Computed values

r²SCAN gives Hf3ZrO8 (I-42m) an a of 5.051 Å and a cell parameter along the c axis of 10.38 Å.
r²SCAN gives CdPb3SSe3 (R3m, rhombohedral) an a of 4.246 Å and a cell parameter along the c axis of 41.58 Å.
PBE predicts that MoPt (Pmma) has an a of 4.502 Å, a b lattice parameter of 2.749 Å, a cell parameter along the c axis of 4.968 Å, a mass per unit volume of 15.72 g/cc, an average nearest-neighbor distance ⟨dNN⟩ of 2.749 Å and a minimum distance between any two atoms of 2.749 Å. Measurements on it find a = 4.475, b = 2.729, c = 4.914 Å (on the paper's own axes). Measurements on MoPt (phase not stated) find a density of 15.7 g/cm³ (approximate).
PBE predicts that a selenium-for-antimony substitution in CuAu-I-type GaSb0.5As0.5 (1-in-8 replacement) has an a of 4.228 Å, a cell parameter along the c axis of 5.995 Å, a mean dopant-site bond length (CN = 4) of 2.624 Å and a volume change per atom of -0.176 %.
PBEsol predicts that GaAuTe2 (R3m, rhombohedral) has an a of 4.449 Å, a cell parameter along the c axis of 21.11 Å, a mass per unit volume of 7.186 g/cc, an average nearest-neighbor distance ⟨dNN⟩ of 2.651 Å and a minimum distance between any two atoms of 2.598 Å.
r²SCAN gives a carbon-for-nitrogen substitution (site 1 of 3) in ordered Sc0.6In0.4N (C2/m, monoclinic) (1-in-15 replacement) an a of 10.66 Å, a b lattice parameter of 3.258 Å, a cell parameter along the c axis of 7.942 Å, a mean dopant-site bond length (CN = 6) of 2.290 Å and a volume change per atom of 0.821 %.
LDA predicts that WO2 (Fddd) has an a of 5.573 Å, a b lattice parameter of 5.579 Å, a cell parameter along the c axis of 8.113 Å, a mass per unit volume of 11.37 g/cc, an average nearest-neighbor distance ⟨dNN⟩ of 1.972 Å and an avg. distance from W to its 6 NNs of 2.010 Å. Experimentally, WO2 (P21/c) has a density of 10.8 g/cm³.
PBEsol gives In2GaAs3 (P3m1) an a of 4.208 Å, a cell parameter along the c axis of 10.33 Å, a mass per unit volume of 5.496 g/cc, an average nearest-neighbor distance ⟨dNN⟩ of 2.546 Å and a minimum distance between any two atoms of 2.462 Å.
r²SCAN gives Al2YLaO6 (R32, rhombohedral) an a of 5.320 Å and a cell parameter along the c axis of 12.91 Å.
PBE predicts that Si7C (P-43m, cubic) has an a of 5.201 Å.
PBEsol predicts that Al3GaO6 (R3) has an a of 4.831 Å and a cell parameter along the c axis of 13.12 Å.
PBE gives Sr substituting for K in KYF4 (R-3m) (1 in 4) an a of 4.039 Å, a cell parameter along the c axis of 20.67 Å, a mean dopant-site bond length (CN = 6) of 2.493 Å and a volume change per atom of -1.551 %.
r²SCAN gives LaZn3Si2 (P6/mmm) an a of 5.595 Å, a cell parameter along the c axis of 4.011 Å, a mass per unit volume of 5.975 g/cc, an average nearest-neighbor distance ⟨dNN⟩ of 2.684 Å and an avg. distance from Si to its 6 NNs of 2.575 Å.
r2SCAN+D3(BJ) predicts that Th2SeS5 (Pm) has an a of 5.448 Å, a b lattice parameter of 4.171 Å, a cell parameter along the c axis of 9.368 Å, a mass per unit volume of 5.541 g/cc, an average nearest-neighbor distance ⟨dNN⟩ of 2.506 Å and a lattice parameter β (conventional cell) of 98.03 deg.
PBEsol gives a nitrogen-for-carbon substitution (site 5 of 6) in GeSi5C6 (P3m1, trigonal) (1-in-24 replacement) an a of 3.101 Å, a cell parameter along the c axis of 15.21 Å, a mean dopant-site bond length (CN = 4) of 1.924 Å and a volume change per atom of -0.404 %.
LDA predicts that a magnesium-for-silver substitution in tetragonal GaAgS2 (1-in-8 replacement) has an a of 5.590 Å, a cell parameter along the c axis of 10.64 Å, a mean dopant-site bond length (CN = 4) of 2.447 Å and a volume change per atom of 1.280 %.